First-principles data

1. HfPdSi [F-43m]: PET-OMAD-S (machine-learned potential) longitudinal sound velocity v_l (polycrystalline) 5.001 km/s, polycrystalline shear wave velocity 2.363 km/s, θ_D^el 302.1 K
2. zinc-blende GaAs: PET-OMAD-S (machine-learned potential) longitudinal sound velocity v_l (polycrystalline) 4.638 km/s, polycrystalline shear wave velocity 2.664 km/s, θ_D^el 311.1 K; vs measured: longitudinal speed of sound 5.15 km/s (acoustic velocity for backward Brillouin scattering), transverse speed of sound 3.35 km/s (300 K), Debye temperature 344 K (cubic)
3. L12 Pt₃Pb [Pm3̄m]: PET-OMAD-S (machine-learned potential) longitudinal sound velocity v_l (polycrystalline) 3.567 km/s, polycrystalline shear wave velocity 1.549 km/s, θ_D^el 203.2 K
4. rock-salt RbF [Fm3̄m]: GGA-PBE longitudinal sound velocity v_l (polycrystalline) 3.423 km/s, polycrystalline shear wave velocity 1.905 km/s, θ_D^el 220.2 K; vs measured: longitudinal speed of sound 3.42 km/s (rock salt, polycrystal), transverse speed of sound 1.82 km/s (rock salt, polycrystal), Debye temperature 228 K
5. C15 TaV₂ [Fd3̄m]: PET-MAD-S 1.6 (machine-learned potential) longitudinal sound velocity v_l (polycrystalline) 5.127 km/s, polycrystalline shear wave velocity 2.736 km/s, θ_D^el 369.7 K; vs measured: Debye temperature 295 K (polycrystal, from elastic constants, resonant ultrasound spectroscopy)
6. Al₃BN₄ [P4̄3m]: PET-OMAD-S (machine-learned potential) longitudinal sound velocity v_l (polycrystalline) 11.45 km/s, polycrystalline shear wave velocity 6.926 km/s, θ_D^el 1086 K
7. B32 LiGa: GGA-PBEsol longitudinal sound velocity v_l (polycrystalline) 4.556 km/s, polycrystalline shear wave velocity 2.708 km/s, θ_D^el 365.7 K
8. Ca₄TeS₃ [Pm3̄m]: GGA-PBE longitudinal sound velocity v_l (polycrystalline) 5.519 km/s, polycrystalline shear wave velocity 3.292 km/s, θ_D^el 367.1 K
9. B₄PN₃ [P4̄3m]: PET-OMat-S (machine-learned potential) longitudinal sound velocity v_l (polycrystalline) 13.70 km/s, polycrystalline shear wave velocity 8.739 km/s, θ_D^el 1469 K
10. Ti4CN3 [Pm-3m]: GGA-PBEsol longitudinal sound velocity v_l (polycrystalline) 10.41 km/s, polycrystalline shear wave velocity 6.371 km/s, θ_D^el 991.0 K
11. Heusler ScNi₂Ga: PET-OMAD-S (machine-learned potential) longitudinal sound velocity v_l (polycrystalline) 5.197 km/s, polycrystalline shear wave velocity 2.452 km/s, θ_D^el 347.3 K
12. diamond cubic Si [Fd-3m], at 4 GPa: PET-OMAD-S (machine-learned potential) longitudinal sound velocity v_l (polycrystalline) 8.441 km/s, polycrystalline shear wave velocity 4.595 km/s, θ_D^el 569.6 K; vs measured: Si (Fd-3m) at ambient pressure: longitudinal speed of sound 9.04 km/s, transverse speed of sound 5.5 km/s, Debye temperature 640 K (bulk value)
13. rock-salt TlI: PET-OMAD-S (machine-learned potential) longitudinal sound velocity v_l (polycrystalline) 1.907 km/s, polycrystalline shear wave velocity 0.949 km/s, θ_D^el 92.26 K; vs measured: TlI (Cmcm): Debye temperature 103 K (polycrystal, calorimetric, specific heat at 1.7-20 K)
14. In₄Sb₃P [P4̄3m]: GGA-PBEsol longitudinal sound velocity v_l (polycrystalline) 3.742 km/s, polycrystalline shear wave velocity 2.015 km/s, θ_D^el 210.6 K
15. LuN [Fm-3m]: PET-OMAD-S (machine-learned potential) longitudinal sound velocity v_l (polycrystalline) 5.269 km/s, polycrystalline shear wave velocity 3.390 km/s, θ_D^el 475.2 K
16. cubic Li₂S, external pressure of 15 GPa: PET-OMAD-S (machine-learned potential) longitudinal sound velocity v_l (polycrystalline) 8.434 km/s, polycrystalline shear wave velocity 4.789 km/s, θ_D^el 694.4 K